First-principles data

MgRuAgSi in F-43m by AM05 => density of states within about 0.2 eV of the Fermi level 0.487 states/eV per atom, mean Fermi velocity 6.053 10⁵ m/s
MgGa intermetallic in P6̄m2 by r²SCAN+SOC => density of states within about 0.2 eV of the Fermi level 0.342 states/eV per atom, mean Fermi velocity 12.78 10⁵ m/s
MgZrIrCu intermetallic in F4̄3m by HISS => density of states within about 0.2 eV of the Fermi level 0.434 states/eV per atom, mean Fermi velocity 5.790 10⁵ m/s, shear modulus (Hill average) 50.40 GPa, Young's modulus (Hill average) 135.8 GPa, elastic constant C11 186.9 GPa, elastic constant C12 128.4 GPa
ZrIr₂Cu intermetallic in P4/mmm by HSE12s => density of states within about 0.2 eV of the Fermi level 0.606 states/eV per atom, mean Fermi velocity 4.192 10⁵ m/s, shear modulus (Hill average) 106.7 GPa, Young's modulus (Hill average) 277.8 GPa, elastic constant C11 340.0 GPa, elastic constant C12 165.3 GPa
Ti₃WPt₂ intermetallic in P4/mmm by PBEsol+SOC => density of states within about 0.2 eV of the Fermi level 0.926 states/eV per atom
TaPt5 in C2/m, +3% biaxial strain in the (001) plane by rVV10 => density of states within about 0.2 eV of the Fermi level 0.734 states/eV per atom, energy relative to the unstrained cell 25.33 meV/atom, mean in-plane stress, positive in tension 7.940 GPa
TaSnSSe3 in P3m1 by rev-vdW-DF2 => density of states within about 0.2 eV of the Fermi level 0.380 states/eV per atom
Ti2GaN in R-3m, +2.25% shear strain between [1-100] and [0001] by AM05 => density of states within about 0.2 eV of the Fermi level 0.421 states/eV per atom, mean Fermi velocity 3.341 10⁵ m/s, energy relative to the unstrained cell 2.106 meV/atom, shear stress 2.417 GPa
Mo₂W₇ intermetallic in P3̄m1 by LAK => density of states within about 0.2 eV of the Fermi level 0.349 states/eV per atom
ScZr₄ intermetallic in I4/m by TM => density of states within about 0.2 eV of the Fermi level 1.480 states/eV per atom
GeSi₂VW₂ in Cmmm by optPBE-vdW => density of states within about 0.2 eV of the Fermi level 0.721 states/eV per atom
Sc₂ZrMg intermetallic in Pmmm by r2SCAN meta-GGA (remark: doubtful: the average over energy may be far from the value at the Fermi level itself, and can even change the other way) => density of states within about 0.2 eV of the Fermi level 1.497 states/eV per atom
ordered K₀.₅Na₀.₅GaSi in P4mm, in the unit cell of KNaAl₂Si₂ by DFT-LDA (remark: doubtful) => density of states within about 0.2 eV of the Fermi level 0.136 states/eV per atom
rutile MoO₂ in P4₂/mnm by mBEEF => density of states within about 0.2 eV of the Fermi level 0.201 states/eV per atom, spin polarisation near the Fermi level 100 %, largest spin moment on one atom 1.902 μB
Cu2CdPbS2Te2 in Fmm2, at 2 GPa by r2SCAN meta-GGA => density of states within about 0.2 eV of the Fermi level 0.262 states/eV per atom
zirconium tantalum aluminum carbide (ZrTaAlC) in P6₃mc by DFT-LDA => density of states within about 0.2 eV of the Fermi level 0.312 states/eV per atom
RuNiCuAl3 in P4mm by WC => density of states within about 0.2 eV of the Fermi level 0.378 states/eV per atom
Zr₃IrRh₂Zn₃ intermetallic in P6̄2m by r2SCAN meta-GGA => density of states within about 0.2 eV of the Fermi level 0.741 states/eV per atom
Ir by DFT (PBEsol) => density of states within about 0.2 eV of the Fermi level 0.902 states/eV per atom, mean Fermi velocity 7.996 10⁵ m/s, shear modulus (Hill average) 242.5 GPa, Young's modulus (Hill average) 602.9 GPa, elastic constant C11 644.8 GPa, elastic constant C12 263.9 GPa; vs measured: shear modulus = 221 GPa (fcc), Young's modulus = 517 GPa (polycrystal, annealed), C11 = 580 GPa (single crystal, 300 K), C12 = 242 GPa (single crystal, 300 K)
NiSi in P4/nmm by GW (G₀W₀@PBE) => density of states within about 0.2 eV of the Fermi level 0.263 states/eV per atom, mean Fermi velocity 5.163 10⁵ m/s
NbGa in Cmcm by r2SCAN meta-GGA => density of states within about 0.2 eV of the Fermi level 0.248 states/eV per atom, mean Fermi velocity 4.595 10⁵ m/s
RuNi₂Zn₃ intermetallic in P4/mmm by MVS => density of states within about 0.2 eV of the Fermi level 0.771 states/eV per atom
S₂Sc₃Se₂ in C2/m, +1% isotropic strain within the (001) plane by r²SCAN+SOC => density of states within about 0.2 eV of the Fermi level 0.301 states/eV per atom
YPd₂CuGa₂ intermetallic in P3̄m1 by DFT-LDA => density of states within about 0.2 eV of the Fermi level 0.465 states/eV per atom